## HfSn2Se6 (R-3)
r2SCAN+D3(BJ) results
lattice constant a: 6.609 Å
c-axis length: 18.82 Å

## MnPbTeO6 (P312)
r²SCAN results
remark: not the ground state
lattice constant a: 5.098 Å
c-axis length: 5.441 Å
lab value: a = 5.101, c = 5.396 Å (300 K, neutron powder diffraction)